DFT results

Crystal & Symmetry & Case & experimental value & Theory & Remark & Cell volume per atom [Å^3/atom] \\
\hline
HfOSe & P4/nmm & - & - & HSE06 & - & 14.4 \\
LaY$_2$In & Pmm2 & - & - & LDA & - & 27.9 \\
ordered Zr$_{0.25}$Ti$_{0.25}$Hf$_{0.5}$O$_2$ & C222 & - & - & r2SCAN+D3(BJ)-ATM & - & 13.4 \\
LaPtSi & I4$_1$md & -1% (001) biaxial strain & - & SCAN+rVV10 & - & 21.5 \\
BaGa2Al4 & Cmmm & - & - & r2SCAN+SOC & - & 21.1 \\
PtB (platinum monoboride) & P4/nmm & - & PtB (P63/mmc): volume = 9.91 Å³/atom (diffraction) & TM & - & 11.2 \\
ScZrRuRh & F$\bar{4}$3m & - & - & MACE-MPA-0 (machine-learned potential) & - & 17.2 \\
HfAuCu$_4$ & F$\bar{4}$3m & - & - & LDA & - & 13.0 \\
ZrAgAl & P$\bar{6}$m2 & -0.75% uniaxial strain parallel to [0001] & - & MACE-MPA-0 (machine-learned potential) & - & 18.8 \\
MgAuO$_2$ & C2/m & - & - & MACE-MPA-0 (machine-learned potential) & - & 12.3 \\
LiNb$_3$O$_8$ (lithium triniobate) & Cm & under 8 GPa pressure & LiNb3O8 (P21/c) at ambient pressure: volume = 11.40 Å³/atom (diffraction) & PET-OMAD-S (machine-learned potential) & - & 12.4 \\
SnGeO4 & Cmmm & - & - & AM05 & - & 11.1 \\
TiTa$_5$C$_3$ & R3 & - & - & PBEsol & - & 13.5 \\
BSeCl & Amm2 & - & - & r2SCAN+D4 & - & 24.6 \\
beta-HgS & F-43m & -1% uniaxial strain along [001] & unstrained HgS (F-43m): volume = 25.05 Å³/atom (diffraction) & PET-MAD-S 1.6+D3(BJ) (machine-learned potential) & - & 25.7 \\
PdAu$_2$Sn$_4$ & R$\bar{3}$m & +3% uniaxial strain parallel to [0001] & - & r²SCAN & - & 23.2 \\
ZnAlPSe & R3m & +0.8% (0001) biaxial strain & - & PBEsol & - & 21.5 \\
NaGaSiO$_4$ & I$\bar{4}$ & - & - & MS0 & - & 13.4 \\
LiZnSO4F & C2/c & - & - & SevenNet-l3i5 (machine-learned potential) & - & 11.7 \\
Al$_4$NAs$_3$ & Amm2 & +1% (001) biaxial strain & - & GFN1-xTB (tight binding) & doubtful: it relaxed to a cell whose proportions differ from the given one's by over 8% & 18.3 \\
Pb2CdSnSe4 & R3m & -1.6% uniaxial strain along [0001] & - & PBEsol & - & 26.2 \\
Y$_4$TiAl$_5$ & P4/mmm & - & - & r2SCAN+rVV10 & - & 21.7 \\
VMo & Cmm2 & - & - & PET-OMAD-S (machine-learned potential) & - & 14.1 \\
NiTi martensite & - & -2% uniaxial strain parallel to [100] & unstrained NiTi (P21/m): volume = 13.73 Å³/atom (diffraction) & LDA & - & 12.7 \\
CsSrIrH$_6$ & F$\bar{4}$3m & - & - & LDA & - & 14.2 \\
Mg$_5$In & R32 & - & - & PBEsol & - & 22.4 \\
CdIr$_2$Sn$_2$ & P$\bar{3}$m1 & - & - & r²SCAN & - & 19.4 \\
Ru$_2$PtCuAl$_2$ & C2 & - & - & PET-OMat-S (machine-learned potential) & - & 14.0 \\
ZnMoO$_4$ (zinc molybdate) & P2/c & - & ZnMoO4 (P-1): volume = 14.27 Å³/atom (diffraction) & OFR2 & - & 10.9 \\
β-lithium aluminide & Fd$\bar{3}$m & +0.75% (110) biaxial strain & - & BLYP & - & 16.7 \\
ordered MgS$_{0.6}$Se$_{0.2}$Te$_{0.2}$ & Imm2 & - & - & HSE06 & - & 25.4 \\
B8 barium oxide & - & +2% (10$\bar{1}$0) biaxial strain & - & r²SCAN & - & 21.0 \\